Calculated properties

optB86b-vdW run on BaPtTe2 (Cmcm, orthorhombic) finished: mass density = 7.39 g/cm^3, total DOS at the Fermi energy = 0.214 per eV per atom
DD-r2SCANH with spin-orbit coupling run on spinel CdGa2O4 (Fd-3m, cubic) finished: calculated VBM–CBM gap = 4.42 eV [experiment: band gap 3.5 eV (powder, diffuse reflectance)]
Boltzmann transport with scattering in proportion to the density of states (r2SCAN's bands fitted to HSE06's, with spin-orbit coupling) run on wurtzite CuH finished: Seebeck coefficient α with DOS-proportional scattering at an n-type doping level of 10²¹ cm⁻³ and 600 K = -36 uV/K, Seebeck coefficient at 600 K and a hole concentration of 10²¹ cm⁻³ with a scattering rate proportional to the density of states = 56 uV/K
r2SCAN run on Hg2As3F (C2/c) finished: electronic contribution to the dielectric constant = 10.84
r2SCAN+rVV10 run on KNa2Bi3 (Pmmm, orthorhombic) finished: second-highest principal plasma energy divided by the highest = 0.56
the Wannier-Mott model (on r2SCAN's masses and permittivity) run on Ag2InRhF8 (P-1) finished: Wannier–Mott exciton Rydberg energy Ry* = 0.621 eV, effective Bohr radius of the Mott-Wannier exciton = 3.7 angstrom
r2SCAN+rVV10 run on NaInH4 (Cmcm, orthorhombic) finished: formation enthalpy = -0.03 eV/atom
r2SCAN run on FeCoAlSi (F-43m, cubic) finished: largest atom-resolved magnetic moment = 0.65 Bohr magnetons, μ0M = 0.00 T, magnitude of the spin polarisation of the Fermi-level density of states = 0.0 %, energy gain of the FM state over the most stable alternative spin configuration = -19 meV per magnetic atom
PBEsol run on YMgPd2 (Fm-3m, cubic), wavelength: 633, thickness: 10 finished: chroma in the L*a*b* color space = 21, planar-surface αs = 31 %, luminous transmittance T_lum at a film thickness of 10 nm = 52 %, photon-energy span of the hyperbolic band = 0.00 eV
r2SCAN run on CaY3Te4 (Pm-3m) finished: net magnetization = 0.00 Bohr magnetons per atom
r2SCAN run on NaSrCu2P2 (P-6m2, hexagonal) finished: volume per atom = 19.8 Å^3/atom
r2SCAN+rVV10, from the optical spectrum run on Ba2NbO4 (I4/mmm) finished: plasma frequency of the Drude term = 2.81 eV